First-principles data

r²SCAN predicts that IrPSe [P213] has a V/N of 16.5 Å^3/atom.
r²SCAN gives Y4ZrSc3P4 [C2/m] a V/N of 20.9 Å^3/atom.
PET-OMat-S (machine-learned potential) gives rubidium magnesium phosphide (RbMg4P3) [No. 123] a V/N of 24.6 Å^3/atom.
MACE-MPA-0 (machine-learned potential) predicts that V4Fe [I4/m] (at 6 GPa) has a V/N of 12.4 Å^3/atom.
PET-OMat-S (machine-learned potential) gives Na2Mg2PSb [No. 99] a V/N of 24.7 Å^3/atom.
r²SCAN predicts that ordered AlP0.25As0.75 [No. 156] has a V/N of 22.3 Å^3/atom.
When PdGe (Pnma) at ambient pressure is measured, the volume is 15.75 Å³/atom (diffraction). LDA predicts that palladium germanide (PdGe) [No. 198] (under 5 GPa pressure) has a V/N of 14.7 Å^3/atom.
r2SCAN+D3(BJ) gives TaPtSe3Te [No. 8] (-1.2% isotropic strain within the (100) plane) a V/N of 23.3 Å^3/atom.
HSE06 predicts that V6CuAu [Pm-3] (remark: doubtful) has a V/N of 13.5 Å^3/atom.
PBEsol predicts that the Mo-Co compound MoCo [No. 51] has a V/N of 12.5 Å^3/atom.
PBEsol predicts that ordered Mg0.5Zn0.5Se [No. 115] (under 6 GPa pressure) has a V/N of 22.2 Å^3/atom.
When unstrained BP (F-43m) is measured, the volume is 11.68 Å³/atom (diffraction). r²SCAN predicts that wurtzite BP [No. 186] (-3% isotropic strain within the (0001) plane) has a V/N of 11.0 Å^3/atom.